Formula	Symmetry	Case	Method	Remark	Result	expt.
wolframite-type GaTaO4	P2/c	-1% biaxial strain in the (010) plane	HSE06	-	lattice constant a 4.550 Å; cell length b 5.626 Å; lattice constant c 4.914 Å; ρ_calc 8.309 g cm⁻³; ⟨d_NN⟩ 1.920 Å; shortest bond length from O to its first coordination sphere 1.892 Å	GaTaO4 (P2/c): a = 4.594, b = 5.572, c = 4.968 Å (powder XRD, on the paper's own axes)
Sn2P3O10	Cm, No. 8	-	r²SCAN	doubtful	lattice constant a 5.617 Å	-
Co8P8Te5Se3	P1, No. 1	-3% (001) biaxial strain	HSE06	-	lattice constant a 5.546 Å; cell length b 5.648 Å; lattice constant c 11.58 Å; ρ_calc 7.298 g cm⁻³; ⟨d_NN⟩ 2.258 Å; shortest bond length from Se to its first coordination sphere 2.319 Å	-
Y2C electride	R-3m	-	r²SCAN	-	lattice constant a 3.620 Å; lattice constant c 18.36 Å; ρ_calc 4.537 g cm⁻³; ⟨d_NN⟩ 2.487 Å; shortest bond length from C to its first coordination sphere 2.487 Å; first-shell C bond distance (max.) 2.487 Å	a = 3.616, c = 17.965 Å